Calculated properties

[r2SCAN+rVV10] NaCl-type AgF: calculated energy band gap = 0.00 eV; vs experiment: band gap 2.8 eV (4.8 K)
[HSE06] Sr3PbO4 (space group Fmm2): calculated energy band gap = 3.38 eV
[r2SCAN] Ba2CuNb3O10 (space group P4/mmm): calculated energy band gap = 0.46 eV
[r2SCAN] Hf3OsAu2Al (space group Cmcm): calculated energy band gap = 0.00 eV